{"formula": "SiSn", "sg": "Cm", "xc": "PET-OMAD-S (machine-learned potential)", "volume per atom [Å³/atom]": 26.5}
{"formula": "orthorhombic Ba2ZrTiO6", "sg": "Amm2, no. 38", "case": "(100)-plane biaxial strain: +1%", "xc": "GGA-PBE", "volume per atom [Å³/atom]": 14.6}
{"formula": "trigonal LiInTe2 (lithium indium telluride)", "sg": "P3m1, no. 156", "xc": "PW91", "volume per atom [Å³/atom]": 33.9}
{"formula": "rhombohedral SrZrPd2Bi2", "sg": "R3m, no. 160", "case": "uniaxial strain ∥ [1-100]: +1%", "xc": "PET-OMAD-S (machine-learned potential)", "volume per atom [Å³/atom]": 24.8}
{"formula": "orthorhombic MgCdHg2S4", "sg": "Pmm2, no. 25", "xc": "r²SCAN", "volume per atom [Å³/atom]": 25.0}
{"formula": "rock-salt InN", "sg": "Fm-3m", "case": "+0.8% biaxial strain in the (001) plane", "xc": "RPBE", "volume per atom [Å³/atom]": 13.6, "experiment": "unstrained InN (P63mc): volume = 15.39 Å³/atom (diffraction)"}
{"formula": "cubic PbSrFeBiO6", "sg": "F-43m, no. 216", "case": "P = 3 GPa", "xc": "GGA-PBEsol", "remark": "not the ground state", "volume per atom [Å³/atom]": 13.1}
{"formula": "tetragonal GeSnO2", "sg": "P4/nmm, no. 129", "case": "P = 2 GPa", "xc": "rev-vdW-DF2", "volume per atom [Å³/atom]": 15.3}